3R-MoSe2 [R3m], -2% biaxial strain in the (0001) plane
functional: LDA
remark: without LO-TO splitting
highest optical phonon frequency at Γ: 357 cm^-1
measured: MoSe2 (bilayer, P63/mmc): highest zone-centre phonon 354 cm⁻¹ (few layers, 2 layers, 4 K, near-resonant Raman)

In2S3 [R-3, rhombohedral]
functional: PBE
remark: without LO-TO splitting
highest optical phonon frequency at Γ: 306 cm^-1
measured: In2S3 (tetragonal defect spinel, I41/amd): highest zone-centre phonon 367 cm⁻¹ (Raman scattering)

WS2, two-dimensional crystal, uniaxial strain εxx = -0.5%, x ∥ shortest lattice vector
functional: MACE-MPA-0 (machine-learned potential)
remark: without LO-TO splitting
highest optical phonon frequency at Γ: 422 cm^-1

KSbO2S [P4mm, tetragonal]
functional: PET-OMat-S (machine-learned potential)
remark: without LO-TO splitting
highest optical phonon frequency at Γ: 526 cm^-1

alpha-Sn [Fd-3m, cubic]
functional: r2SCAN
remark: without LO-TO splitting
highest optical phonon frequency at Γ: 189 cm^-1
measured: Sn (alpha (diamond cubic), Fd-3m): highest zone-centre phonon 196.7 cm⁻¹ (film, 300 K, Raman mapping)

As2Se5 [Fdd2]
functional: rev-vdW-DF2
remark: doubtful: it relaxed to a cell whose proportions differ from the given one's by over 8%; without LO-TO splitting
highest optical phonon frequency at Γ: 266 cm^-1

Zn6SeTe5 [P3m1, trigonal]
functional: Stillinger-Weber (force field)
remark: without LO-TO splitting
highest optical phonon frequency at Γ: 304 cm^-1

WGe2O6 [C222, orthorhombic]
functional: PET-OMat-S (machine-learned potential)
remark: without LO-TO splitting
highest optical phonon frequency at Γ: 1032 cm^-1

MoGeSi [I4mm, tetragonal]
functional: PET-OMat-S (machine-learned potential)
remark: without LO-TO splitting
highest optical phonon frequency at Γ: 336 cm^-1

CuPt-ordered InGaSb2 [R3m]
functional: PBEsol
remark: without LO-TO splitting
highest optical phonon frequency at Γ: 205 cm^-1

Mg2GeO4 [P-3m1], +1% biaxial strain in the (0001) plane, other dimensions held
functional: PBE
remark: without LO-TO splitting
highest optical phonon frequency at Γ: 739 cm^-1
measured: unstrained Mg2GeO4 (Fd-3m): highest zone-centre phonon 777 cm⁻¹ (powder, Raman)

MoSeTe [P-3m1], -3.6% biaxial strain in the (0001) plane
functional: PBE+D3(BJ)
remark: without LO-TO splitting
highest optical phonon frequency at Γ: 330 cm^-1

Bi2ScAlO6 [P4/mmm, tetragonal]
functional: MACE-MPA-0 (machine-learned potential)
remark: without LO-TO splitting
highest optical phonon frequency at Γ: 700 cm^-1

HfMoN2 [P-6m2, hexagonal]
functional: r2SCAN
remark: without LO-TO splitting
highest optical phonon frequency at Γ: 613 cm^-1

Ir2TlSn2 [P-3m1, trigonal]
functional: PET-OMat-S (machine-learned potential)
remark: without LO-TO splitting
highest optical phonon frequency at Γ: 161 cm^-1

ordered ZnS0.5Se0.5 [Cm, monoclinic]
functional: PBEsol
remark: without LO-TO splitting
highest optical phonon frequency at Γ: 318 cm^-1

D022 TaAl3, -1% strain applied along the [001] axis
functional: PBE
remark: without LO-TO splitting
highest optical phonon frequency at Γ: 349 cm^-1

ordered CdSe0.5Te0.5 [P3m1, trigonal]
functional: PBE
remark: without LO-TO splitting
highest optical phonon frequency at Γ: 164 cm^-1

diamond cubic Si
functional: PBE
remark: without LO-TO splitting
highest optical phonon frequency at Γ: 502 cm^-1
measured: highest zone-centre phonon 520 cm⁻¹ (Raman scattering)

In3AsSb2 [Imm2, orthorhombic]
functional: PET-OMat-S (machine-learned potential)
remark: without LO-TO splitting
highest optical phonon frequency at Γ: 196 cm^-1

Ta2NbVO10 [Pmm2, orthorhombic]
functional: PET-OMat-S+D3(BJ) (machine-learned potential)
remark: without LO-TO splitting
highest optical phonon frequency at Γ: 875 cm^-1

YLuCl6, two-dimensional crystal, strained +0.75% along both in-plane axes
functional: PET-OMat-S (machine-learned potential)
remark: without LO-TO splitting
highest optical phonon frequency at Γ: 277 cm^-1

Sn2GeSe6 [P-31m], at 3 GPa
functional: SevenNet-0+D3(BJ) (machine-learned potential)
remark: without LO-TO splitting
highest optical phonon frequency at Γ: 220 cm^-1

BiIn3SeTe5 [Cm, monoclinic]
functional: MACE-MPA-0+D3(BJ) (machine-learned potential)
remark: without LO-TO splitting
highest optical phonon frequency at Γ: 144 cm^-1